| formula | space group | method | remark | result | measured |
|---|---|---|---|---|---|
| Cs2GeS3 | C2/m | r2SCAN+rVV10 | - | calculated density 3.61 g/cc; energy relative to the most stable decomposition products -54 meV per atom; E_coh 3.64 eV per atom | - |
| AlLiSi2O6 | P1 | HSE06 hybrid DFT | - | calculated electronic band gap 6.79 eV | - |
| Cs3AlO3 | P21/c | r2SCAN meta-GGA | - | ΔEf -2.09 eV per atom | - |
| Ta2ThMnO6 | Imm2 | r2SCAN+U | - | magnetization M 0.00 μB/atom | - |
| Al2CaSe4 | Cccm | HSEsol | - | V/N 24.4 Å^3/atom | - |
| WRuCsO6 | Imma | r2SCAN meta-GGA | - | V/N 14.9 Å^3/atom | - |
| Al2MgS4 | Imma | HSE06 hybrid DFT | - | calculated electronic band gap 2.56 eV | Al2MgS4 (Pnma): band gap 4.14 eV (single crystal, 300 K, optical energy gap) |
| fresnoite-type V3Cs2O8 | - | r2SCAN+U | - | ΔEf -2.47 eV per atom | - |
| ReMnLi2O6 | R-3 | r2SCAN meta-GGA | - | magnetization M 0.00 μB/atom | - |
| ZnCu2SiPo4 | I-4 | HSEsol | - | calculated Eg^dir 0.18 eV; calculated density 7.57 g/cc; energy relative to the most stable decomposition products 85 meV per atom | - |
| HfBeF6 | Fm-3m | r2SCAN meta-GGA | - | magnetization M 0.00 μB/atom | - |
| TlHg2K | P6_3/mmc | r2SCAN meta-GGA | - | calculated density 8.62 g/cc; energy relative to the most stable decomposition products 29 meV per atom; E_coh 1.16 eV per atom; electronic density of states at the Fermi level N(EF) 0.40 per eV per atom | - |
| Ti2BiRbO6 | I4mm | r2SCAN+rVV10 | - | ΔEf -2.68 eV per atom | - |
| Ni4ZrP2 | P4_2/mnm | r2SCAN meta-GGA | - | ΔEf -0.85 eV per atom | - |
| CuCoO4H2 | Pmc2_1 | r2SCAN+rVV10 | the magnetic order is undecided | largest site-resolved magnetic moment 0.93 Bohr magnetons; magnetization 0.39 T; modulus of the electron spin polarization P(EF) 16 %; ferromagnetic stabilization energy relative to the lowest competing magnetic order 1 meV per magnetic atom | - |
| Be3Ti4Si3 | P2_1/m | r2SCAN meta-GGA | - | incompressibility 140 GPa | - |